wurtzite tin monocarbide by LDA → volume per atom 15.6 Å³ per atom
orthorhombic InGaAlSb3 (space group Imm2, No. 44) by PET-OMAD-S (machine-learned potential) → volume per atom 30.7 Å³ per atom
IrRu2NiGe2 (space group P-4m2) by MACE-MPA-0 (machine-learned potential) → volume per atom 14.1 Å³ per atom
orthorhombic Ta2WCN2 (space group Amm2, No. 38) by LDA → volume per atom 11.0 Å³ per atom
rhombohedral BiSbI6 (space group R3, No. 146) by PET-MAD-S 1.6+D3(BJ) (machine-learned potential) → volume per atom 41.5 Å³ per atom
monoclinic Zn2Sn2As3P (space group C2, No. 5) by r2SCAN → volume per atom 24.6 Å³ per atom
cubic mercury(II) telluride (space group F-43m, No. 216) by Stillinger-Weber (force field) → volume per atom 33.7 Å³ per atom [experiment: volume 33.70 Å³/atom (diffraction)]
trigonal GaCCl (space group P-3m1, No. 164) by rev-vdW-DF2 → volume per atom 15.5 Å³ per atom